Computed values

When SrYAuSe3 [P21/m, monoclinic] is calculated with HSE06 hybrid DFT, the unit cell dimension a is 8.359 Å, the b lattice parameter is 4.137 Å, the c-axis lattice parameter is 9.359 Å, the density is 6.463 g/cm3, the mean distance to the closest neighbouring atom is 2.797 Å and the cell angle beta (conventional cell) is 104.3 degrees.
When WPt6Ag [P4/mmm, tetragonal] is calculated with r2SCAN meta-GGA, the unit cell dimension a is 3.984 Å and the c-axis lattice parameter is 7.778 Å.
When S substituting for As in AgAl3As2Se2 [P-4m2] (1 in 8) is calculated with r2SCAN meta-GGA, the unit cell dimension a is 3.993 Å, the c-axis lattice parameter is 11.87 Å, the mean dopant–neighbour distance over the 4 closest atoms is 2.444 Å and the volume change per atom is -0.574 %.
When Se substituting for N (site 2 of 2) in Y2ScN3 [Immm] (3.7% Se) is calculated with r2SCAN meta-GGA, the unit cell dimension a is 3.391 Å, the b lattice parameter is 4.832 Å, the c-axis lattice parameter is 10.19 Å, the mean dopant–neighbour distance over the 6 closest atoms is 2.613 Å and the volume change per atom is 2.349 %.
We ran r2SCAN meta-GGA on PtPd2Ag6 [C2/m] and found that its unit cell dimension a is 8.981 Å, its b lattice parameter is 4.051 Å, its c-axis lattice parameter is 8.552 Å, its density is 11.87 g/cm3, its mean distance to the closest neighbouring atom is 2.831 Å and its cell angle beta (conventional cell) is 108.3 degrees.
When Cu substituting for Ni in BaVNiAs2 [I-4m2] (1 in 5) is calculated with r2SCAN meta-GGA, the unit cell dimension a is 4.024 Å, the c-axis lattice parameter is 13.21 Å, the mean dopant–neighbour distance over the 4 closest atoms is 2.478 Å and the volume change per atom is 0.775 %.
When Nb substituting for Ir in CrIr3 [Pm-3m] (4.17% Nb) is calculated with DFT (PBEsol), the unit cell dimension a is 3.786 Å, the mean dopant–neighbour distance over the 12 closest atoms is 2.704 Å and the volume change per atom is 0.795 %.
When Mg4In2N [I41/amd] is calculated with r2SCAN meta-GGA, the unit cell dimension a is 4.383 Å and the c-axis lattice parameter is 26.47 Å.
We ran r2SCAN meta-GGA on YPdAs [P31m, trigonal] and found that its unit cell dimension a is 7.081 Å and its c-axis lattice parameter is 4.008 Å.
We ran r2SCAN meta-GGA on WRh [P4/mmm, tetragonal] and found that its unit cell dimension a is 2.744 Å, its c-axis lattice parameter is 3.905 Å, its density is 16.19 g/cm3, its mean distance to the closest neighbouring atom is 2.744 Å and its shortest interatomic contact is 2.744 Å.
We ran r2SCAN meta-GGA on Au(Ir) (site 2 of 4) in La3Ir8In [Cm, monoclinic] (1-in-24 replacement) and found that its unit cell dimension a is 9.388 Å, its b lattice parameter is 5.415 Å, its c-axis lattice parameter is 9.398 Å, its mean dopant–neighbour distance over the 6 closest atoms is 2.803 Å and its volume change per atom is 0.464 %.
We ran r2SCAN meta-GGA on SrRh6As4 [P-6m2] and found that its unit cell dimension a is 7.247 Å and its c-axis lattice parameter is 3.831 Å. Experiment gives it a = 7.214, c = 3.823 Å (diffraction).
When Ge(P) (site 1 of 4) in Al8P5Sb3 [Amm2, orthorhombic] (1-in-20 replacement) is calculated with r2SCAN meta-GGA, the unit cell dimension a is 4.037 Å, the b lattice parameter is 8.127 Å, the c-axis lattice parameter is 23.07 Å, the mean dopant–neighbour distance over the 4 closest atoms is 2.431 Å and the volume change per atom is 0.380 %.
We ran r2SCAN+rVV10 on Cd(Sn) in CdI2-type SnSe2 (1-in-9 replacement) and found that its unit cell dimension a is 3.836 Å, its c-axis lattice parameter is 6.067 Å, its mean dopant–neighbour distance over the 6 closest atoms is 2.771 Å and its volume change per atom is -1.927 %.
We ran r2SCAN+D3(BJ) on AuAsTe [Pca21] and found that its unit cell dimension a is 6.046 Å, its b lattice parameter is 8.236 Å and its c-axis lattice parameter is 6.198 Å.
When O(F) in SrAuF4 [I4/mcm, tetragonal] (1-in-16 replacement) is calculated with r2SCAN meta-GGA, the unit cell dimension a is 5.847 Å, the c-axis lattice parameter is 11.05 Å, the ⟨d_NN⟩ at the dopant site is 1.909 Å and the volume change per atom is -0.784 %.